DFT results

PET-MAD-S 1.6 (machine-learned potential) predicts that the (0001) surface of WPb2 [P6222] (5.0 Å film) has an E_surf of 0.44 J m-2.
PBE+U gives beta-Mn2V2O7 a largest local spin magnetic moment μ_spin of 4.517 μB. In the lab, Mn2V2O7 (alpha, triclinic, P-1) shows an ordered moment of 5.19 μB (single crystal, for Mn, 4 K, single-crystal neutron diffraction refinement).
DFT-LDA gives ordered W0.5Mo0.5Si2 [#12] a near-Fermi-level density of states (DOS, window half-width ≈ 0.2 eV) of 0.086 states/eV per atom.
AM05 gives AlBP2 [#115] (remark: doubtful: the cell and its end members may not have kept one structure) a ΔH_mix relative to BP (F-43m) and AlP (F-43m) of 262.7 meV per atom.
DFT (PBEsol) gives the (11-20) surface of YScO3 [#156] (7.1 Å thick film) a valence band maximum below the vacuum level of 4.56 eV.
PET-MAD-S 1.6 (machine-learned potential) predicts that the (10-10) surface of ZrVN2 [#166] (3.6 Å thick film) has an E_surf of 2.09 J m-2.
DFT (PBEsol) gives wurtzite SnC [P63mc] (remark: doubtful) a static dielectric constant κ of 13.6.
r2SCAN meta-GGA gives a (010)-oriented film of NaO2 (thickness of about 8 Å, with substitution of the outermost O by C) a computed electronic band gap of 0.00 eV.